Relaxed structures from a DFT study of interstitial Ag in HfZrO4 (Cmmm)

They can include metastable forms and reference structures, such as a clean host or a free molecule. Learned potentials proposed many of the starting structures, and made any amorphous part.

A periodic cell (AgHf12O48Zr12, charge -4, atomic moments summing to 0.7 μB), relaxed in r2SCAN with forces of up to 0.23 eV/Å left:
73
Lattice="6.855 -6.8707 0 -6.855 -6.8707 0 0 0 -9.7154" pbc="T T T"
O -2.082 -6.912 -9.689
Hf -0.014 -6.946 -9.696
O 2.09 -6.869 -9.653
Hf 6.83 -6.878 -9.676
Hf 3.491 -3.532 -9.695
O -4.823 -6.834 -9.61
O 1.376 -3.509 -9.644
O -1.31 -3.215 -9.566
O 1.386 -10.12 -9.51
O -3.372 -4.762 -8.155
O -0.036 -12.401 -8.089
Zr -0.048 -10.276 -8.1
O -3.364 -9.01 -8.083
O 3.476 -8.98 -8.123
Zr 3.485 -6.93 -8.077
O -0.007 -5.548 -8.125
O 3.467 -4.799 -8.066
Zr 0 -3.437 -8.066
O -0.044 -8.176 -8.029
Zr -3.413 -6.89 -8.016
O 0.03 -1.298 -8.042
O -1.358 -10.33 -6.459
O 1.337 -10.323 -6.503
Hf -6.772 -6.847 -6.452
O -4.747 -6.813 -6.452
O -2.04 -6.763 -6.462
Hf -0.002 -6.791 -6.456
O 2.095 -6.829 -6.491
O 1.38 -3.469 -6.487
Hf -3.408 -3.425 -6.516
O 4.801 -6.834 -6.445
O -1.32 -3.501 -6.434
Hf 3.424 -3.463 -6.441
O -3.488 -8.949 -4.99
O -0.056 -8.221 -4.965
Zr -0.022 -10.356 -4.873
O 3.443 -8.927 -4.949
O -3.57 -4.695 -4.933
O 0.044 -1.316 -4.915
O 0.013 -12.44 -4.798
Zr 3.403 -6.816 -4.839
O 0.104 -5.571 -4.803
O 3.483 -4.699 -4.781
Zr 0.133 -3.454 -4.796
Zr -3.26 -6.772 -4.632
O 1.344 -10.028 -3.406
O -1.293 -3.124 -3.415
Hf 3.396 -10.264 -3.267
O 2.032 -6.953 -3.267
O -1.225 -10.421 -3.179
Hf -3.229 -9.968 -3.203
Hf -0.147 -7.141 -3.244
O -4.875 -7.017 -3.235
O 4.732 -6.9 -3.224
O 1.438 -3.344 -3.195
Hf -0.048 -0.103 -3.231
O -2.187 -7.952 -3.123
Ag -1.844 -5.156 -2.38
O 3.465 -4.725 -1.658
O -0.051 -12.488 -1.618
Zr 0.395 -10.459 -1.598
O 3.421 -8.919 -1.613
Zr -3.57 -6.931 -1.61
Zr 3.32 -6.811 -1.634
O 0.207 -5.638 -1.587
O -4.444 -4.53 -1.624
Zr 0.028 -3.426 -1.553
O -0.002 -1.335 -1.555
O 0.086 -8.29 -1.541
O -3.606 -9.009 -1.41
O -1.277 -10.368 -0.055
Hf -3.366 -3.5 -0.12
O 4.755 -6.846 -0.016

A periodic cell (AgHf12O48Zr12, charge -4, atomic moments summing to 0.7 μB), relaxed in r2SCAN with forces of up to 0.30 eV/Å left:
73
Lattice="6.855 -6.8707 0 -6.855 -6.8707 0 0 0 -9.7154" pbc="T T T"
O 1.327 -10.297 -9.66
Hf -3.453 -10.17 -9.671
Hf 6.846 -6.865 -9.686
O 1.324 -3.453 -9.666
O -4.756 -6.772 -9.627
Hf -0.009 -6.807 -9.649
O 3.556 -8.907 -8.267
O -0.977 -5.714 -8.154
O 3.686 -4.626 -8.203
O -0.049 -12.433 -8.062
Zr -0.076 -10.365 -8.098
O -3.346 -8.859 -8.083
O -0.033 -8.232 -8.12
Zr -3.112 -6.638 -8.105
O -0.056 -1.341 -8.144
Zr 3.337 -6.802 -8.035
O -3.509 -4.616 -8.036
Zr -0.194 -3.548 -8.029
Ag 1.641 -5.197 -6.921
O 1.261 -10.359 -6.463
Hf 3.26 -9.845 -6.452
O 4.819 -6.904 -6.466
O -4.751 -6.81 -6.52
Hf 0.026 -0.128 -6.487
Hf -3.384 -10.159 -6.418
O -1.331 -10.186 -6.437
O 2.222 -7.886 -6.431
Hf -0.062 -7.06 -6.445
O -1.513 -3.196 -6.426
O 1.377 -3.024 -6.438
O -2.102 -7.008 -6.311
Zr 3.33 -6.764 -4.971
O -0.018 -12.432 -4.874
Zr -3.533 -6.745 -4.86
O -3.483 -4.648 -4.901
Zr -0.066 -3.499 -4.949
Zr -0.03 -10.361 -4.811
O -3.442 -8.894 -4.775
O -0.013 -8.236 -4.754
O -0.173 -5.601 -4.777
O -0.026 -1.317 -4.795
O 3.687 -4.636 -4.748
O 3.552 -8.903 -4.639
O -4.853 -6.807 -3.255
O 2.03 -6.759 -3.27
O 1.345 -3.493 -3.285
Hf -3.443 -10.265 -3.212
O 1.35 -10.311 -3.24
O -1.323 -10.24 -3.159
Hf -0.062 -6.86 -3.187
Hf 6.762 -6.855 -3.242
O -2.151 -6.819 -3.201
O 4.748 -6.784 -3.234
O -1.333 -3.473 -3.186
Hf -3.381 -3.438 -3.233
O 0.02 -12.392 -1.603
Zr 0.042 -10.263 -1.596
O 3.389 -8.95 -1.626
O -3.547 -8.927 -1.631
O 0.007 -8.171 -1.566
Zr -3.555 -6.846 -1.611
Zr 3.422 -6.812 -1.623
O -0.005 -5.531 -1.577
O -3.484 -4.748 -1.6
O 3.4 -4.694 -1.581
Zr 0.06 -3.423 -1.62
O 0.036 -1.305 -1.612
O -2.116 -7.023 -0.183
O 2.045 -6.887 -0.081
O -1.378 -3.48 -0.1
Hf 3.423 -10.279 -0.004
O -1.337 -10.233 -0.046
O 4.783 -6.797 -0.048

A periodic cell (AgHf12O48Zr12, charge -4, atomic moments summing to 0.7 μB), relaxed in r2SCAN with forces of up to 0.16 eV/Å left:
73
Lattice="6.855 -6.8707 0 -6.855 -6.8707 0 0 0 -9.7154" pbc="T T T"
Hf 3.346 -10.318 -9.705
O -4.752 -6.959 -9.654
Hf 0.062 -6.872 -9.695
O 1.301 -10.294 -9.624
O 2.17 -6.822 -9.61
O 1.272 -3.505 -9.64
O -0.066 -12.43 -8.087
Zr -0.093 -10.301 -8.083
O -3.437 -9.049 -8.088
O 3.447 -8.994 -8.084
O 0.013 -8.197 -8.086
Zr -3.385 -6.924 -8.085
Zr 3.572 -6.891 -8.088
O -0.004 -5.536 -8.088
O -3.385 -4.803 -8.088
O 3.5 -4.813 -8.085
Zr -0.109 -3.453 -8.085
O -0.037 -1.344 -8.087
O 2.172 -6.824 -6.558
O 1.302 -10.303 -6.546
Hf 3.345 -10.321 -6.464
O -4.75 -6.958 -6.519
O -2.013 -6.985 -6.458
Hf -6.78 -6.878 -6.452
Hf 0.064 -6.87 -6.475
O 1.273 -3.503 -6.533
Hf 3.38 -3.502 -6.461
O -1.4 -10.248 -6.409
O 4.823 -6.948 -6.404
O -1.393 -3.435 -6.43
O 0.484 -8.127 -5.001
O -3.585 -4.85 -5.043
O 0.051 -12.414 -4.921
O -3.786 -9.125 -4.939
Zr 3.393 -7.028 -4.853
O -0.008 -5.512 -4.897
O 3.36 -4.867 -4.891
Zr 0.004 -3.379 -4.865
Zr 0.01 -10.205 -4.78
O 3.425 -9.102 -4.806
Zr -3.342 -6.993 -4.769
O 0.018 -1.303 -4.819
Hf -0.008 -13.581 -3.228
O -1.417 -10.855 -3.233
O 1.413 -10.509 -3.229
Ag -1.653 -8.602 -3.224
O 4.755 -6.926 -3.226
O -4.824 -6.848 -3.228
O 2.099 -6.807 -3.234
Hf 0.044 -6.726 -3.227
O -2.282 -5.885 -3.222
Hf -3.338 -3.913 -3.227
O 1.277 -3.583 -3.229
Hf 3.332 -3.608 -3.232
O -1.337 -3.385 -3.228
Zr 0.015 -10.204 -1.674
O 3.427 -9.105 -1.655
Zr -3.344 -6.99 -1.685
Zr 3.379 -7.031 -1.605
O -0.002 -5.51 -1.559
O 3.361 -4.868 -1.569
Zr 0.002 -3.378 -1.593
O 0.022 -1.303 -1.639
O 0.047 -12.413 -1.537
O -3.781 -9.125 -1.517
O 0.499 -8.119 -1.462
O -3.592 -4.847 -1.411
O 4.819 -6.951 -0.056
O -1.396 -10.249 -0.048
O -2.012 -6.983 -0.002
Hf -6.782 -6.881 -0.004
Hf 3.38 -3.504 0
O -1.393 -3.43 -0.028

A periodic cell (AgHf12O48Zr12, charge -2, atomic moments summing to 0.8 μB), relaxed in r2SCAN with forces of up to 0.21 eV/Å left:
73
Lattice="6.855 -6.8707 0 -6.855 -6.8707 0 0 0 -9.7154" pbc="T T T"
Hf 3.388 -10.263 -9.701
Hf -6.796 -6.858 -9.696
O -2.047 -6.938 -9.666
Hf 0.009 -6.89 -9.695
O 4.793 -6.896 -9.662
O -1.372 -3.4 -9.66
Hf 3.395 -3.425 -9.68
O -1.368 -10.257 -9.616
O -3.655 -4.761 -8.265
O 0.002 -5.47 -8.169
O 0.02 -12.387 -8.125
Zr 0.117 -10.272 -8.084
O -3.666 -9.058 -8.115
O 0.186 -8.158 -8.086
Zr 3.421 -6.967 -8.072
O 3.4 -4.811 -8.108
Zr 0.01 -3.326 -8.097
O 0.01 -1.271 -8.052
O 3.44 -9.044 -8.028
Zr -3.359 -6.867 -7.955
Hf -0.014 -13.623 -6.452
O -1.31 -10.557 -6.454
O 1.403 -10.387 -6.463
O -4.862 -6.778 -6.456
O 2.068 -6.78 -6.458
Hf 0.027 -6.529 -6.462
Hf -3.301 -3.789 -6.459
O 1.306 -3.571 -6.46
Hf 3.35 -3.567 -6.467
O 4.757 -6.854 -6.449
O -2.289 -5.677 -6.449
O -1.296 -3.293 -6.449
Ag -1.716 -8.402 -6.289
O 3.437 -9.035 -4.877
Zr -3.401 -6.826 -4.912
O 0.033 -12.395 -4.775
Zr 0.159 -10.295 -4.818
O -3.687 -9.058 -4.789
O 0.238 -8.173 -4.79
Zr 3.403 -6.96 -4.832
O 3.401 -4.808 -4.811
Zr 0.028 -3.332 -4.811
O 0.016 -1.274 -4.85
O 0.011 -5.474 -4.747
O -3.676 -4.737 -4.646
O -1.359 -10.26 -3.3
O -1.367 -3.398 -3.25
Hf 3.4 -10.246 -3.201
Hf -6.807 -6.87 -3.201
O -4.777 -6.913 -3.157
O -2.052 -6.916 -3.228
Hf 0.004 -6.883 -3.212
O 2.108 -6.871 -3.178
O 4.79 -6.894 -3.242
O 1.306 -3.445 -3.157
Hf 3.401 -3.431 -3.235
O 1.312 -10.26 -3.111
O -0.057 -12.398 -1.593
Zr -0.136 -10.287 -1.597
O -3.381 -9.003 -1.6
O 3.427 -8.94 -1.592
O -0.027 -8.191 -1.596
Zr -3.408 -6.859 -1.583
Zr 3.484 -6.836 -1.593
O -0.011 -5.544 -1.59
O 3.451 -4.762 -1.595
O -3.372 -4.741 -1.597
Zr -0.067 -3.454 -1.594
O -0.04 -1.325 -1.59
O 1.302 -10.253 -0.062
O -4.769 -6.914 -0.009
O 2.108 -6.881 -0.002
O 1.303 -3.433 -0.028

A periodic cell (AgHf24O96Zr24, charge -2, atomic moments summing to 0.8 μB), relaxed in r2SCAN:
145
Lattice="-13.71 0 0 -6.855 -6.8707 9.7154 -6.855 6.8707 9.7154" pbc="T T T"
Zr -3.432 -0.016 1.612
Zr -10.206 -0.005 1.744
O -15.819 -0.013 3.245
Hf -13.725 0.006 3.24
O -11.716 0.076 3.232
O -4.789 0.082 3.234
Hf -6.828 0.336 3.224
O -9.132 1.191 3.239
Ag -8.556 -1.547 3.429
O -13.723 -1.348 4.848
Zr -10.257 0.046 4.77
Zr -13.618 3.418 4.849
Zr -6.753 -3.439 4.885
O -10.49 -2.204 4.895
O -3.449 -2.131 4.856
O -6.624 -1.322 4.92
Zr -3.452 -0.018 4.867
O -13.726 1.315 4.877
O -6.821 1.391 4.936
O -17.125 2.104 4.866
O -10.511 2.13 5.05
O -8.2 -3.417 6.421
O -15.048 3.433 6.447
Hf -17.13 -3.464 6.488
O -12.389 -3.492 6.508
Hf -10.297 -3.453 6.453
O -5.5 -3.498 6.522
O -15.059 -3.445 6.469
O -11.648 -0.056 6.51
O -15.786 -0.024 6.461
Hf -13.683 -0.026 6.466
O -8.9 -0.045 6.466
Hf -6.845 -0.018 6.483
O -4.75 0.033 6.513
Hf -17.121 3.43 6.483
O -12.385 3.512 6.537
Hf -10.294 3.503 6.482
O -8.199 3.457 6.454
O -5.497 3.468 6.498
O -17.128 -2.107 8.047
Zr -10.265 -0.005 8.034
O -13.707 -5.556 8.08
O -6.87 -5.554 8.114
O -17.1 -4.768 8.097
O -10.256 -4.771 8.112
Zr -13.73 -3.452 8.105
Zr -6.918 -3.44 8.106
O -10.25 -2.133 8.087
O -13.724 -1.333 8.099
O -6.861 -1.335 8.094
Zr -17.101 0.001 8.094
O -13.732 1.322 8.082
O -6.851 1.313 8.116
O -17.112 2.096 8.079
O -10.252 2.111 8.095
Zr -13.771 3.433 8.088
Zr -6.876 3.415 8.089
O -17.109 4.735 8.101
O -13.712 5.538 8.098
O -6.865 5.532 8.101
O -10.275 4.769 8.15
O -11.601 -6.843 9.689
O -19.242 -3.367 9.66
Hf -17.153 -3.39 9.712
O -15.054 -3.412 9.737
O -12.351 -3.398 9.696
Hf -10.269 -3.435 9.707
O -8.195 -3.437 9.743
O -18.469 -0.062 9.714
Hf -20.557 -0.023 9.716
O -15.767 -0.033 9.733
Hf -13.682 0.017 9.696
O -11.609 -0.01 9.694
O -8.923 -0.026 9.719
O -19.249 3.383 9.69
Hf -17.159 3.418 9.731
O -12.367 3.391 9.688
Hf -10.289 3.408 9.708
O -8.211 3.424 9.72
Hf -20.522 6.845 9.734
O -18.49 6.805 9.706
O -15.747 6.808 9.735
Hf -13.693 6.849 9.708
O -8.924 6.848 9.73
O -15.063 3.458 9.762
O -17.35 -4.769 11.137
O -13.683 -5.471 11.244
O -20.589 -5.557 11.319
O -10.264 -4.765 11.324
Zr -20.484 -3.452 11.345
Zr -13.676 -3.335 11.323
O -10.286 -2.124 11.348
O -20.546 -1.34 11.348
O -13.656 -1.273 11.342
Zr -17.125 -0.11 11.341
Zr -10.272 -0.019 11.32
O -20.573 1.303 11.329
O -13.652 1.337 11.303
O -17.171 2.034 11.307
O -10.274 2.099 11.337
Zr -20.575 3.422 11.319
Zr -13.65 3.465 11.317
O -17.321 4.664 11.296
O -10.296 4.742 11.34
O -13.526 5.572 11.3
O -17.095 -2.183 11.378
O -20.583 5.522 11.35
Hf -17.004 -3.795 12.945
O -19.166 -3.51 12.95
O -19.262 3.33 12.948
Hf -17.233 3.292 12.94
O -12.341 3.398 12.948
O -12.338 -3.48 12.951
Hf -10.23 -3.471 12.954
O -21.868 -3.438 12.958
O -14.987 -3.297 12.954
O -22.639 -0.015 12.958
Hf -20.56 -0.011 12.954
O -18.476 -0.021 12.953
O -15.765 0 12.954
O -11.612 0.012 12.957
Hf -13.691 0.081 12.953
O -15.043 3.166 12.953
O -21.911 3.417 12.958
Hf -10.259 3.42 12.954
O -17.095 -2.171 14.529
Zr -13.67 -3.344 14.582
O -10.289 -2.126 14.561
O -20.542 -1.339 14.562
O -13.655 -1.279 14.566
Zr -17.125 -0.101 14.568
Zr -23.981 -0.021 14.598
O -20.569 1.304 14.579
O -13.643 1.324 14.611
O -17.168 2.039 14.591
O -23.988 2.098 14.573
Zr -20.558 3.423 14.589
O -18.467 -0.055 16.198
O -22.631 -0.026 16.195
Hf -20.556 -0.02 16.192
O -15.765 -0.033 16.179
Hf -13.679 0.001 16.219
O -11.606 -0.016 16.223
Zr -17.099 0.008 17.817
Zr -23.975 -0.009 17.89

A periodic cell (AgHf12O48Zr12, charge -3, atomic moments summing to 1.5 μB), relaxed in r2SCAN with forces of up to 0.30 eV/Å left:
73
Lattice="6.855 -6.8707 0 -6.855 -6.8707 0 0 0 -9.7154" pbc="T T T"
Hf 3.396 -10.258 -9.7
Hf 0.009 -6.955 -9.711
Hf -6.795 -6.901 -9.681
O -2.045 -6.935 -9.694
O -1.387 -3.399 -9.672
Hf 3.375 -3.431 -9.678
O -1.372 -10.301 -9.62
O 4.783 -6.891 -9.648
O 0.032 -5.475 -8.296
O -3.626 -4.751 -8.248
O 0.011 -12.415 -8.111
Zr 0.12 -10.306 -8.092
O -3.596 -9.019 -8.148
O 0.171 -8.201 -8.117
Zr 3.392 -6.933 -8.064
O 3.381 -4.781 -8.079
O 0.014 -1.294 -8.057
O 3.374 -9.016 -8.043
Zr -0.027 -3.403 -8.037
Zr -3.326 -6.856 -7.94
Hf -0.012 -13.692 -6.452
O 1.39 -10.395 -6.461
O -4.85 -6.767 -6.454
O 2.031 -6.728 -6.457
Hf -0.02 -6.338 -6.477
Hf -3.32 -3.738 -6.457
Hf 3.377 -3.461 -6.459
O 1.377 -3.354 -6.457
O -1.302 -10.534 -6.447
O 4.741 -6.861 -6.449
O -2.191 -5.614 -6.445
O -1.396 -3.115 -6.448
Ag -1.582 -8.36 -6.321
O 3.371 -9.011 -4.857
Zr -3.363 -6.824 -4.933
Zr -0.013 -3.41 -4.869
O 0.023 -12.429 -4.785
Zr 0.158 -10.336 -4.803
O -3.614 -9.018 -4.753
Zr 3.378 -6.929 -4.839
O 3.381 -4.78 -4.831
O 0.019 -1.3 -4.843
O 0.209 -8.238 -4.747
O -3.657 -4.732 -4.661
O 0.052 -5.488 -4.643
O -1.365 -10.311 -3.289
O 4.781 -6.889 -3.255
Hf 3.404 -10.248 -3.2
Hf -6.804 -6.915 -3.213
O -4.774 -6.91 -3.17
O -2.052 -6.909 -3.21
Hf 0.003 -6.942 -3.202
O 2.11 -6.876 -3.167
O -1.383 -3.409 -3.238
O 1.307 -3.438 -3.169
Hf 3.38 -3.434 -3.232
O 1.312 -10.32 -3.101
O -0.061 -12.441 -1.592
Zr -0.147 -10.349 -1.595
O -3.385 -9.004 -1.598
O 3.412 -8.94 -1.593
O -0.016 -8.251 -1.601
Zr -3.423 -6.858 -1.582
Zr 3.498 -6.839 -1.593
O -0.003 -5.574 -1.595
O 3.449 -4.768 -1.593
O -3.388 -4.742 -1.594
Zr -0.05 -3.491 -1.593
O -0.045 -1.346 -1.589
O 1.302 -10.305 -0.066
O -4.769 -6.908 -0.001
O 2.111 -6.884 -0.015
O 1.307 -3.428 -0.017

A periodic cell (AgHf12O48Zr12, charge +3), relaxed in HSE06 with forces of up to 0.14 eV/Å left:
73
Lattice="6.855 -6.8707 0 -6.855 -6.8707 0 0 0 -9.7154" pbc="T T T"
O -2.121 -6.829 -9.697
O 4.78 -6.846 -9.666
Hf -0.108 -6.738 -9.67
Hf -3.405 -3.592 -9.65
O -1.354 -3.474 -9.698
Hf 3.353 -3.366 -9.676
Hf 0.039 -0.048 -9.671
O -1.398 -10.304 -9.611
O 0.021 -12.393 -8.107
Zr 0.048 -10.281 -8.084
O -3.446 -8.983 -8.066
O 3.383 -9.004 -8.14
O 0.012 -8.173 -8.145
Zr -3.472 -6.904 -8.067
Zr 3.423 -6.912 -8.091
O 0.028 -5.519 -8.078
O 3.342 -4.798 -8.14
Zr -0.01 -3.395 -8.073
O -0.006 -1.31 -8.065
O -3.45 -4.787 -8.043
Hf -0.019 -13.658 -6.471
O 1.331 -10.252 -6.454
Hf 3.425 -10.257 -6.465
O -4.781 -6.865 -6.471
O -2.103 -6.888 -6.485
Hf -0.016 -6.906 -6.493
O 2.078 -6.91 -6.504
O 4.723 -6.862 -6.508
Hf 3.427 -3.505 -6.486
O -1.344 -3.404 -6.473
O 1.334 -3.427 -6.487
O -1.315 -10.301 -6.449
Zr -0.015 -10.251 -4.867
O -3.442 -8.982 -4.893
Zr -3.437 -6.898 -4.884
Zr 3.36 -6.883 -4.873
O 0.003 -5.505 -4.915
O -3.476 -4.773 -4.88
O 3.387 -4.77 -4.85
Zr 0.025 -3.389 -4.89
O -0.001 -1.309 -4.891
O 0.066 -12.365 -4.817
O 3.396 -8.989 -4.813
O 0.025 -8.159 -4.818
O -1.373 -10.317 -3.292
Hf -3.486 -10.244 -3.286
O 4.806 -6.857 -3.346
O -2.094 -6.818 -3.259
Hf -0.042 -6.7 -3.307
Hf -3.34 -3.554 -3.288
O -1.326 -3.463 -3.261
Hf 0.055 -0.055 -3.281
O -4.751 -6.884 -3.232
O 2.125 -6.788 -3.184
O 1.316 -3.419 -3.225
O 1.337 -10.129 -2.999
Zr 3.742 -6.645 -1.674
O -0.144 -12.483 -1.629
Zr -0.336 -10.518 -1.568
O -3.415 -8.959 -1.624
O 3.603 -8.965 -1.618
Ag 1.703 -8.582 -1.621
O -0.196 -8.198 -1.624
Zr -3.424 -6.885 -1.63
O -0.021 -5.517 -1.615
O -3.428 -4.775 -1.627
O 3.554 -4.68 -1.613
Zr -0.024 -3.406 -1.612
O -0.034 -1.333 -1.618
O 2.07 -7.034 -0.242
O 1.282 -10.374 -0.059
O -4.764 -6.874 -0.017
O 1.303 -3.409 -0.011

A periodic cell (AgHf12O48Zr12, charge +2, net moment 1 μB), relaxed in HSE06:
73
Lattice="6.855 -6.8707 0 -6.855 -6.8707 0 0 0 -9.7154" pbc="T T T"
O -2.115 -6.804 -9.684
Hf -0.067 -6.756 -9.678
Hf -3.392 -3.543 -9.675
O -1.336 -3.491 -9.684
Hf 3.364 -3.377 -9.681
Hf 0.042 -0.042 -9.679
O -1.388 -10.317 -9.637
O 4.793 -6.842 -9.645
O 0.03 -12.4 -8.108
Zr 0.037 -10.288 -8.098
O -3.451 -8.968 -8.078
O 3.385 -8.986 -8.145
O 0.019 -8.18 -8.145
Zr -3.465 -6.878 -8.074
Zr 3.381 -6.88 -8.099
O 0.006 -5.53 -8.063
O -3.447 -4.764 -8.057
O 3.367 -4.768 -8.115
Zr 0.012 -3.415 -8.075
O 0.004 -1.324 -8.078
Hf -0.039 -13.691 -6.478
O -1.314 -10.3 -6.471
O 1.336 -10.263 -6.475
Hf 3.428 -10.246 -6.476
O -4.787 -6.859 -6.478
O -2.107 -6.893 -6.479
Hf -0.021 -6.916 -6.481
O 2.072 -6.9 -6.483
O 4.721 -6.863 -6.486
Hf 3.446 -3.472 -6.48
O -1.34 -3.4 -6.478
O 1.34 -3.433 -6.479
Zr 0.026 -10.283 -4.858
O -3.451 -8.968 -4.879
Zr -3.459 -6.877 -4.883
Zr 3.37 -6.875 -4.86
O 0 -5.528 -4.9
O -3.454 -4.762 -4.894
Zr 0.017 -3.414 -4.884
O 0.003 -1.324 -4.88
O 0.04 -12.395 -4.843
O 3.389 -8.983 -4.813
O 0.022 -8.177 -4.813
O 3.377 -4.763 -4.85
O -1.385 -10.322 -3.312
O -2.111 -6.801 -3.274
O 4.796 -6.846 -3.32
Hf -0.056 -6.749 -3.282
Hf -3.38 -3.536 -3.279
O -1.332 -3.488 -3.273
Hf 3.365 -3.379 -3.278
Hf 0.044 -0.045 -3.277
O -4.756 -6.871 -3.222
O 2.112 -6.822 -3.156
O 1.311 -3.425 -3.222
O 1.303 -10.296 -3.124
O -0.157 -12.476 -1.623
Zr -0.312 -10.49 -1.613
O -3.413 -8.957 -1.622
O 3.684 -8.973 -1.62
Ag 1.704 -8.581 -1.621
O -0.276 -8.19 -1.622
Zr -3.399 -6.879 -1.623
Zr 3.72 -6.673 -1.629
O -0.02 -5.518 -1.62
O -3.427 -4.774 -1.622
O 3.563 -4.687 -1.619
Zr -0.048 -3.413 -1.619
O -0.034 -1.335 -1.62
O 1.295 -10.341 -0.086
O 2.105 -6.867 -0.118
O -4.758 -6.867 -0.02
O 1.309 -3.421 -0.019

A periodic cell (AgHf12O48Zr12, charge +1), relaxed in HSE06 with forces of up to 0.12 eV/Å left:
73
Lattice="6.855 -6.8707 0 -6.855 -6.8707 0 0 0 -9.7154" pbc="T T T"
Hf -3.446 -10.274 -9.685
O -1.347 -10.345 -9.651
O -2.1 -6.862 -9.691
O 4.788 -6.858 -9.651
O -1.316 -3.466 -9.69
Hf 0.031 -0.059 -9.688
O 0.04 -12.432 -8.1
Zr 0.067 -10.327 -8.094
O -3.424 -8.969 -8.091
O 3.406 -8.979 -8.114
O 0.033 -8.223 -8.114
Zr -3.428 -6.859 -8.087
Zr 3.373 -6.875 -8.096
O 0.012 -5.573 -8.082
O -3.428 -4.756 -8.082
O 3.4 -4.772 -8.1
Zr 0.012 -3.474 -8.088
O 0.011 -1.359 -8.09
Hf -3.389 -10.321 -6.491
O -1.3 -10.31 -6.49
O 1.355 -10.292 -6.459
Hf 3.455 -10.272 -6.478
O -4.78 -6.883 -6.484
O -2.101 -6.927 -6.476
Hf -0.015 -6.931 -6.481
O 2.085 -6.908 -6.459
O 4.739 -6.893 -6.492
Hf 6.828 -6.882 -6.488
O -1.314 -3.404 -6.477
O 1.365 -3.448 -6.484
O -0.022 -12.433 -4.88
Zr 0.008 -10.33 -4.861
O -3.429 -8.994 -4.852
Zr -3.477 -6.914 -4.885
Zr 3.432 -6.873 -4.861
O -0.033 -5.525 -4.929
O -3.383 -4.806 -4.928
O 3.463 -4.768 -4.881
Zr 0.059 -3.416 -4.885
O 0.013 -1.338 -4.851
O 3.424 -9.012 -4.791
O 0.017 -8.188 -4.791
O -1.343 -10.325 -3.267
Hf -6.832 -6.874 -3.257
O 4.782 -6.875 -3.267
O -2.135 -6.782 -3.268
Hf -0.111 -6.694 -3.278
Hf -3.305 -3.636 -3.275
O -1.28 -3.551 -3.268
Hf 3.416 -3.456 -3.258
O 1.34 -10.587 -3.247
O -4.763 -6.87 -3.226
O 2.101 -6.614 -3.247
O 1.347 -3.46 -3.227
Ag 1.717 -8.6 -2.464
O -0.101 -12.467 -1.594
Zr -0.175 -10.436 -1.583
O -3.409 -8.987 -1.629
O 3.679 -9.003 -1.619
O -0.243 -8.2 -1.615
Zr -3.414 -6.908 -1.605
Zr 3.613 -6.766 -1.581
O -0.016 -5.531 -1.589
O -3.398 -4.8 -1.588
O 3.542 -4.734 -1.594
Zr -0.003 -3.422 -1.604
O -0.005 -1.345 -1.631
O 1.322 -10.309 -0.069
O 2.117 -6.893 -0.07
O -4.755 -6.888 -0.01
Hf -0.008 -6.88 -0.001
Hf -3.407 -3.451 0.001
O 1.34 -3.444 -0.01

A periodic cell (AgHf12O48Zr12, net moment 1 μB), relaxed in HSE06 with forces of up to 0.19 eV/Å left:
73
Lattice="6.855 -6.8707 0 -6.855 -6.8707 0 0 0 -9.7154" pbc="T T T"
O -1.339 -10.351 -9.656
Hf -3.429 -10.294 -9.697
Hf -0.012 -6.867 -9.709
O -2.113 -6.829 -9.678
O 4.779 -6.844 -9.651
Hf -3.401 -3.464 -9.708
O -1.301 -3.506 -9.673
Hf 0.017 -0.037 -9.697
O 0.049 -12.433 -8.095
Zr 0.069 -10.322 -8.099
O -3.426 -8.973 -8.1
O 3.422 -8.982 -8.111
O 0.018 -8.217 -8.113
Zr -3.442 -6.86 -8.087
Zr 3.368 -6.88 -8.099
O 0.01 -5.564 -8.062
O -3.418 -4.769 -8.06
O 3.387 -4.77 -8.096
Zr 0.028 -3.471 -8.085
O 0.012 -1.359 -8.101
Hf -3.388 -10.311 -6.488
O -1.314 -10.318 -6.511
O 1.356 -10.289 -6.46
Hf 3.45 -10.269 -6.472
O -4.782 -6.887 -6.472
O -2.105 -6.934 -6.479
Hf -0.014 -6.934 -6.474
O 2.081 -6.91 -6.459
O 4.747 -6.885 -6.506
Hf 6.825 -6.892 -6.49
O -1.31 -3.397 -6.479
O 1.366 -3.442 -6.47
O -0.051 -12.443 -4.894
Zr -0.007 -10.331 -4.871
Zr -3.464 -6.907 -4.876
Zr 3.44 -6.87 -4.871
O -0.045 -5.529 -4.923
O -3.37 -4.802 -4.922
O 3.486 -4.763 -4.891
Zr 0.044 -3.421 -4.874
O -3.427 -8.991 -4.848
O 3.442 -9.003 -4.808
O -0.002 -8.197 -4.805
O 0.011 -1.339 -4.848
O 1.337 -10.624 -3.328
O -1.344 -10.321 -3.265
Hf -6.836 -6.858 -3.252
O 4.781 -6.882 -3.266
O -2.131 -6.789 -3.265
Hf -0.092 -6.718 -3.266
O 2.095 -6.588 -3.312
Hf -3.328 -3.607 -3.265
O -1.287 -3.54 -3.265
Hf 3.42 -3.47 -3.251
O -4.763 -6.882 -3.229
O 1.346 -3.45 -3.228
Ag 1.726 -8.604 -2.484
O -0.057 -12.454 -1.597
Zr -0.115 -10.39 -1.596
O -3.407 -8.99 -1.629
O 3.754 -9.032 -1.568
O -0.292 -8.162 -1.583
Zr -3.405 -6.91 -1.604
Zr 3.569 -6.811 -1.593
O -0.008 -5.521 -1.595
O -3.416 -4.807 -1.595
O 3.5 -4.75 -1.598
Zr -0.013 -3.419 -1.603
O -0.011 -1.339 -1.629
O 1.349 -10.323 -0.023
O -4.759 -6.897 -0.012
O 2.093 -6.885 -0.034
O 1.345 -3.434 -0.013
